| Crystal | Space group | experiment | Functional | Incompressibility [GPa] |
|---|---|---|---|---|
| tetragonal O₄Sb₂V | P4₂/mbc, tetragonal | - | r2SCAN meta-GGA | 75 |
| monoclinic IrNa₂O₆Sn | P2₁/c, monoclinic | - | r2SCAN meta-GGA | 142 |
| hexagonal magnesium telluride (MgTe) | P6₃/mmc, hexagonal | - | r²SCAN+rVV10 | 41 |
| orthorhombic chromium(III) phosphide (CrP) | Pnma, orthorhombic | - | r2SCAN meta-GGA | 87 |
| tetragonal O₆RuTi₂ | P-42₁m, tetragonal | - | r²SCAN+U | 245 |
| orthorhombic niobium dioxide fluoride (NbO₂F) | Imma, orthorhombic | NbO2F (alloy, Pm-3m): bulk modulus 24.8 GPa (synchrotron X-ray diffraction in a diamond anvil cell) | r2SCAN meta-GGA | 175 |
| LaMn2GeSi | I4mm | - | r2SCAN meta-GGA | 83 |
| defect pyrochlore silver metaantimonate | - | - | r2SCAN meta-GGA | 149 |